1. trigonal Sn3SSeTe (P3m1): DFT (r2SCAN) formation enthalpy -0.35 eV atom⁻¹
2. rhombohedral ordered Ga1.5Al0.5O3 (R3): DFT (PBEsol) (remark: doubtful: it includes the strain energy of another functional's geometry) formation enthalpy -2.20 eV atom⁻¹
3. trigonal HfNb3Si2C6 (P3m1): PET-OMAD-S (machine-learned potential) incompressibility 189 GPa
4. orthorhombic Co2PtNi (Cmmm): DFT (PBEsol) formation enthalpy -0.01 eV atom⁻¹
5. HfO2 (P42/nmc): DFT-LDA (remark: doubtful: it includes the strain energy of another functional's geometry) E − E(Pca21) 24.11 meV per atom
6. TaTe2 (R-3m): PBE+D3(BJ) (remark: without LO-TO splitting) highest optical phonon frequency at Γ 221 1/cm
7. monoclinic CdMnS2 (C2/m): DFT (PBE) magnetic moment per atom 0.00 μ_B/atom
8. rhombohedral GeBiSbTe4 (R3m), -0.8% strain applied along the [1-100] axis: DFT-LDA energy relative to the unstrained structure 0.325 meV per atom, uniaxial normal stress (compression negative) -0.372 GPa
9. face-centered cubic Pd: AM05 cell volume per atom 14.5 Å³ per atom [measured: volume = 14.71 Å³/atom (diffraction)]
10. rhombohedral Ga5Al2P2As5 (R3m), +3% strain applied along the [1-100] axis: DFT (r2SCAN) calculated band gap 0.82 eV
11. MgHfSi (P63/mmc): PET-MAD-S 1.6 (machine-learned potential) cell volume per atom 17.5 Å³ per atom
12. tetragonal Ba2FeMoSe6 (I4/m), at 4.5 GPa: DFT (PBEsol) (remark: doubtful) density of electronic states g(E) within roughly 0.2 eV on either side of the Fermi level 0.509 states/eV per atom, spin polarisation of the electronic states near the Fermi level -67.14 %, largest local magnetic moment (spin contribution) 2.406 μB
13. hexagonal MnNiGe (P63/mmc), -3% uniaxial strain along [1-100]: DFT (PBE) ⟨ε⊥⟩ 0.845 %
14. Heusler TiCo2Sn (Fm-3m): SevenNet-0 (machine-learned potential) incompressibility 164 GPa
15. rhombohedral InGa2AlSb4 (R3m), -2% strain applied along the [11-20] axis: MACE-MPA-0 (machine-learned potential) energy relative to the unstrained structure 2.492 meV per atom, uniaxial normal stress (compression negative) -1.276 GPa
16. β-Ag2Te (P21/c), +3% biaxial strain in the (001) plane: DFT (PBE) length of lattice vector a 8.257 Å, lattice parameter b 4.666 Å, unit-cell parameter c 8.929 Å, density ρ 7.876 g/cm3, average nearest-neighbor distance ⟨dNN⟩ 2.866 Å, minimum first-shell coordination distance d_min of Ag 2.827 Å [measured: Ag2Te (monoclinic beta phase, P21/c): a = 8.162, b = 4.467, c = 8.973 Å (P21/c setting, on the paper's own axes); unstrained Ag2Te (hessite, P21/c): density = 8.5 g/cm³]
17. HfMoO5 (I4mm), at 7.5 GPa: HSE06@PBE calculated minimum direct energy gap 2.859 eV
18. ordered In0.5Ga0.5Se, 2D sheet: DFT (PBE) E_vac − E_VBM 5.90 eV
19. rhombohedral ordered GaAs0.75Sb0.25 (R3m), under biaxial strain of -1.6% in the (0001) plane: DFT (r2SCAN) cell volume per atom 23.6 Å³ per atom
20. orthorhombic NbTi2Al6 (C222): DFT (PBEsol) density of electronic states g(E) within roughly 0.2 eV on either side of the Fermi level 1.067 states/eV per atom
21. monoclinic In2Ge2O7, +0.5% strain applied along the [001] axis: PET-OMat-S (machine-learned potential) cell volume per atom 13.5 Å³ per atom [measured: unstrained In2Ge2O7 (C2/m): volume = 12.73 Å³/atom (300 K, diffraction)]
22. monoclinic Fe4CoMn (Pm): DFT (PBEsol) calculated band gap 0.00 eV
23. zinc-blende SiC, +2% biaxial strain parallel to (111), zero out-of-plane strain: EDIP (force field) energy relative to the unstrained structure 14.50 meV per atom, half-trace of the in-plane stress tensor (compression negative) 10.92 GPa
24. PtS2, sheet, on the lattice of PtSe2: DFT (PBE) (remark: without LO-TO splitting) highest optical phonon frequency at Γ 309 1/cm
25. CuPt-ordered InAlP2 (R3m), -3% biaxial strain in the (0001) plane: GFN1-xTB (tight binding) cell volume per atom 22.9 Å³ per atom
26. trigonal WVS2Te2 (P3m1), at the lattice parameters of WMoS2Te2: r2SCAN+rVV10 magnetic moment per atom 0.17 μ_B/atom
27. C14 ScFe2 (P63/mmc), under biaxial strain of +1% in the (0001) plane: DFT (PBEsol) length of lattice vector a 4.887 Å, unit-cell parameter c 7.892 Å, density ρ 6.373 g/cm3, average nearest-neighbor distance ⟨dNN⟩ 2.561 Å, minimum first-shell coordination distance d_min of Sc 2.833 Å, maximum first-shell bond length around scandium 2.988 Å [measured: unstrained ScFe2 (C14 MgZn2 type, P63/mmc): a = 4.953, c = 8.093 Å (polycrystal, X-ray diffraction)]
28. TiVGeSi3 (C2), +1.6% uniaxial strain along [001], other dimensions held: PET-MAD-S 1.6 (machine-learned potential) energy relative to the unstrained structure 3.803 meV per atom, uniaxial normal stress (compression negative) 5.457 GPa
29. tetragonal ordered Hf0.75Zr0.25O2 (P-42m), -3% strain applied along the [001] axis: DFT (r2SCAN) ε(0) 58.5
30. monoclinic Ga2Al2SnO8 (C2/m): PET-OMat-S (machine-learned potential) cell volume per atom 11.6 Å³ per atom
31. monoclinic TiSiO4 (C2): r2SCAN+rVV10 formation enthalpy -3.09 eV atom⁻¹
32. GeCrTe3, 2D sheet, ε_biax = +1.6% in plane: DFT-LDA E_vac − E_CBM 4.94 eV